Within DFT (LDA), In2GaN3 (space group P-3m1) (+2.25% biaxial strain in the (10-10) plane) is found to have a unit-cell parameter c of 7.956 Å, a density ρ of 8.171 g/cm3, a nearest-neighbor distance averaged over all atoms of 2.166 Å, a shortest Ga–neighbor distance in the first coordination shell of 2.064 Å, a longest Ga bond length in the first coordination shell of 2.241 Å and an out-of-plane strain normal to (10-10) of -1.544 %.
Ge4C (space group I-4m2) was studied in GFN1-xTB (tight binding), where its B0 equals 91 GPa.
Within DFT (PBE), Si2CGe (space group R3m, no. 160) (+3% [0001] uniaxial strain, lateral dimensions fixed) is found to have a N(EF) of 0.231 states/eV per atom, a Fermi velocity averaged over the Fermi surface of 7.380 10⁵ m/s, a strain energy of 10.14 meV/atom and a uniaxial stress σ (positive in tension) of 6.872 GPa.
Within DFT (PBEsol), In2AlAs3 (space group P3m1, no. 156) is found to have a density ρ of 5.052 g/cm3, a nearest-neighbor distance averaged over all atoms of 2.542 Å, an a of 4.208 Å, a unit-cell parameter c of 10.32 Å and a mean distance between the aluminum site and the 4 closest atoms of 2.513 Å.
tetragonal tin monophosphide was studied in DFT (PBEsol), where its a equals 3.819 Å, its unit-cell parameter c equals 5.910 Å, its density ρ equals 5.766 g/cm3, its nearest-neighbor distance averaged over all atoms equals 2.612 Å and its shortest Sn nearest-neighbor distance equals 2.612 Å. Experimentally, it has a = 3.831, c = 5.963 Å (GeP type, tetragonal, high-pressure phase quenched to ambient, powder X-ray diffraction) and a density of 5.68 g/cm³ (GeP type, tetragonal, high-pressure phase quenched to ambient, powder X-ray diffraction).
Within GW (G0W0 from PBE), CuPt-ordered GaAlAs2 (uniaxial [0001] strain of +2.4%) is found to have a calculated electronic band gap of 1.58 eV.
TiWAl2 (space group P4/mmm, no. 123) was studied in PET-OMat-S (machine-learned potential), where its single-crystal elastic constant C11 equals 277.8 GPa, its single-crystal elastic constant C12 equals 73.36 GPa, its single-crystal elastic constant C13 equals 101.5 GPa, its single-crystal elastic constant C33 equals 238.4 GPa and its single-crystal elastic constant C44 equals 92.98 GPa.
1T-hafnium disulfide (sheared by +2.25% between the [1-100] and [0001] axes) was studied in GW (G0W0 from PBE), where its calculated electronic band gap equals 1.78 eV. Experimentally, HfS2 (P-3m1) has a band gap of 1.96 eV (n-type).
Within DFT (PBE), rhombohedral antimony (under biaxial strain of +2% in the (0001) plane, other dimensions fixed) is found to have a minimum optical phonon frequency ω_min at the Γ point (imaginary modes negative) of 94.02 cm-1.
Within DFT (r2SCAN), Ta6CN5 (space group P2/m, no. 10) is found to have a mean distance between the tantalum site and the 6 closest atoms of 2.212 Å.
Within DFT (PBE), Ni2In3 (space group P-3m1, no. 164) is found to have a V/N of 18.3 Å³/atom. In the lab, it shows a volume of 17.65 Å³/atom (diffraction).
Within DFT (PBEsol), RbLaTiO4 (space group I4mm, no. 107) (-2.4% (100) biaxial strain) is found to have a unit-cell parameter c of 16.36 Å, a density ρ of 5.101 g/cm3, a nearest-neighbor distance averaged over all atoms of 2.163 Å, a shortest Ti–neighbor distance in the first coordination shell of 1.731 Å, a longest Ti bond length in the first coordination shell of 1.943 Å and an out-of-plane strain normal to (100) of 1.265 %.
Within MACE-MPA-0 (machine-learned potential), PdNiGe2 (space group Pmn21, no. 31) is found to have a V/N of 15.2 Å³/atom.
ytterbium telluride (space group Fm-3m, no. 225) was studied in RPBE, where its V/N equals 32.7 Å³/atom. In the lab, YbTe (Fm-3m) shows a volume of 32.31 Å³/atom (diffraction).
Within PET-OMAD-S (machine-learned potential), Hf3Nb2N5 (space group R-3m) (at 6 GPa) is found to have a V/N of 10.8 Å³/atom.
Within PET-OMAD-S (machine-learned potential), Nb3AsP2 (space group Cm, no. 8) (ordered Cm structure with 50% unlike-atom pairs) (remark: without LO-TO splitting) is found to have a highest Γ-point phonon frequency of 393 cm-1.
KCrSe2 (space group R-3m, no. 166) (+1.5% (0001) biaxial strain) was studied in SCAN, where its net spin moment equals 0.75 μB/atom. Experimentally, unstrained KCrSe2 (R-3m) has a saturation moment per atom of 0.6825 μB (in a saturating field, 2 K, vibrating-sample magnetometry).
Within rSCAN, molybdenum mononitride (space group I4/mmm, no. 139) (remark: doubtful: it includes the strain energy of another functional's geometry) is found to have an energy relative to the P63mc phase of 258.3 meV/atom.
A 2D sheet of SnPt2S6 was studied in hybrid DFT (HSE06), where its calculated electronic band gap equals 2.39 eV.
Pb2ZrTiO6 (space group P4mm) (+0.8% biaxial strain in the (001) plane) was studied in AM05, where its strain energy equals 0.824 meV/atom and its ⟨σ∥⟩ (tension positive) equals 1.298 GPa.
CdHg5Te6 (space group C2) was studied in DFT (LDA), where its V/N equals 29.0 Å³/atom.
CaY6Au (space group P-6m2) was studied in DFT (PBE), where its V/N equals 30.2 Å³/atom.
nickel disilicide (space group Fm-3m, no. 225) (+2% [111] uniaxial strain, lateral dimensions fixed) was studied in PET-OMAD-S (machine-learned potential) (remark: without LO-TO splitting), where its highest Γ-point phonon frequency equals 310 cm-1.
Within PET-MAD-S 1.6 (machine-learned potential), Ge9Si (space group I-4m2, no. 119) (sheared by +3.6% between the [001] and [100] axes) is found to have a minimum optical phonon frequency ω_min at the Γ point (imaginary modes negative) of 60.06 cm-1.